SrGa2Sb2O7(10-14) surface (R32) (terminated by O over Ga, O and SbO, from the bulk band edges) was studied in r2SCAN, where its ionization potential equals 6.18 eV. phenakite-type FLiBe(11-20) surface (terminated by a half layer of F over 2 F and Li2Be, from the bulk band edges) was studied in r2SCAN, where its ionization potential equals 9.80 eV. Within r2SCAN, the (001) surface of SrTiO3 (P21/m) (ending in O over Sr, from the bulk band edges) is found to have an ionization potential of 6.05 eV. When SrTiO3 (cubic perovskite, Pm-3m) is measured, the ionisation energy is 7.5 eV ((001) face, photoelectron spectroscopy). Within r2SCAN+rVV10, C9H11Cd2NO13(001) surface (P-1) (terminated by H over 2 H (out of H2O), a half layer of H, O (out of H2O), O, HO and Cd, from the bulk band edges) is found to have an ionization potential of 6.80 eV.